DFT results

Compound  Space group  Case  Theory  Remark  Result  measured
MnRhNiAl  Pmmm  -  SevenNet-0 (machine-learned potential)  doubtful: it relaxed to a cell whose proportions differ from the given one's by over 8%  compression modulus 154 GPa  -
Pb₄CdS₂Te₃  Cm  at p = 4 GPa  r2SCAN meta-GGA  -  largest Te–ligand distance in the first coordination shell 3.862 Å; (V − V0)/V0 -8.982 %  -
Np₂Pt₂Tl  P4/mbm  -  DFT-LDA  not the ground state  atomic volume 21.0 A^3/atom  -
NbZnCd₂In₃  C2/m  -  HSE06 hybrid DFT  -  atomic volume 22.0 A^3/atom  -
AgAlS2  P3m1  -  HSE06 hybrid DFT  -  lattice parameter a 3.519 Å; unit-cell edge length c 6.858 Å; density 4.492 g cm⁻³; mean distance to the closest neighbouring atom 2.413 Å  a = 3.5, c = 6.84 Å (diffraction); AgAlS2 (chalcopyrite, I-42d): density 3.94 g/cm³
Pt₂Sn₂MoWS₁₂  C2  -  HSE06 hybrid DFT  -  calculated minimum direct band gap 0.681 eV  -
Mo₅Ga₂C₃  R-3m  -  SG4  -  atomic volume 12.5 A^3/atom  -
Cd₂PbSe₂Te  P3m1  in the Cd₂HgSe₂Te lattice  GGA-PBEsol  -  CBM effective mass 0.36 m₀  -
RhNiAgIn3  Amm2  +2% biaxial strain in the (001) plane, other dimensions held  r2SCAN meta-GGA  -  N(E) within ~0.2 eV of EF 0.428 states/eV per atom; ⟨σ∥⟩ (tension positive) 4.968 GPa  -
Si₄CSn₃  R3m  -  TPSS  -  N(E) within ~0.2 eV of EF 0.162 states/eV per atom  -
Sn3Ge2Si7  Cm  -  PET-OMat-S (machine-learned potential)  -  G_VRH 37.75 GPa; Young's modulus (Voigt–Reuss–Hill average) 94.47 GPa; isotropic Poisson ratio (VRH) 0.251; Vickers hardness (empirical model) 5.700 GPa; aggregate compressional wave velocity VP 5.342 km/s; transverse sound velocity vt of the polycrystalline aggregate 3.079 km/s  -
Fe₃Mn₂Ni  C2/m  at p = 9 GPa  PBEsol+SOC  -  N(E) within ~0.2 eV of EF 1.084 states/eV per atom; highest spin magnetic moment among all atomic sites 0.836 Bohr magnetons; highest atom-resolved orbital moment mL in absolute value 0.021 Bohr magnetons  -
Cs4Mg2Cd2BiSb3  Fmm2  at 1.5 GPa  HSE06 hybrid DFT  -  lattice parameter a 9.735 Å; unit cell dimension b 9.741 Å; unit-cell edge length c 17.68 Å; density 5.465 g cm⁻³; mean distance to the closest neighbouring atom 3.208 Å; Bi-site bond length averaged over the 4 nearest neighbours 2.989 Å  -
LiCr₂IO₆  R3  -  HSE06 hybrid DFT  -  calculated minimum direct band gap 3.540 eV; highest spin magnetic moment among all atomic sites 2.810 Bohr magnetons  -
In₅AlAs₂P₄  P1  (010)-plane biaxial strain: +0.5%  PET-OMAD-S+D3(BJ) (machine-learned potential)  -  atomic volume 24.8 A^3/atom  -
MnAu₃Ga  P2₁/m  in the ferromagnetic phase  HSE06 hybrid DFT  -  N(E) within ~0.2 eV of EF 0.238 states/eV per atom; near-EF spin polarization -1.74 %; highest spin magnetic moment among all atomic sites 4.514 Bohr magnetons  -
ThSnTe3  P21/m  -  SCAN  -  atomic volume 34.1 A^3/atom  -
MnAlGe  Pmmn  spins up-up-down-down  HSE06 hybrid DFT  -  N(E) within ~0.4 eV of EF 0.231 states/eV per atom; highest spin magnetic moment among all atomic sites 3.250 Bohr magnetons  MnAlGe (P4/nmm): ordered moment 1.4 μB (powder, for Mn, neutron diffraction)
Mg₃Ag₂P₂S  P4/mmm  at p = 8 GPa  r2SCAN meta-GGA  -  atomic volume 16.5 A^3/atom  -
C₁₃H₁₇F₂N₅O₂Pt  P-1  -  SevenNet-0+D3(BJ) (machine-learned potential)  doubtful: it relaxed to a cell whose proportions differ from the given one's by over 8%  formation energy -0.29 eV per atom  -
C₆H₂₀Cl₂N₂O₁₀  C2/c  -  rVV10  -  atomic volume 8.4 A^3/atom  volume 8.63 Å³/atom (150 K, diffraction)
TiMo₄Al  C2/m  -  EAM (force field)  -  compression modulus 172 GPa  -
SnPt2S4Se2  P3m1  -0.75% biaxial strain in the (0001) plane  HSE06+D3  -  lattice parameter a 3.591 Å; unit-cell edge length c 16.89 Å; density 7.000 g cm⁻³; mean distance to the closest neighbouring atom 2.460 Å; minimum first-shell coordination distance d_min of Sn 2.544 Å; largest Sn–ligand distance in the first coordination shell 2.640 Å  -
Fe2ZnSi  P4/mmm  -  GGA-PBEsol  doubtful  single-crystal elastic constant C33 268.5 GPa; isotropic Poisson ratio (VRH) 0.281; aggregate compressional wave velocity VP 6.666 km/s  -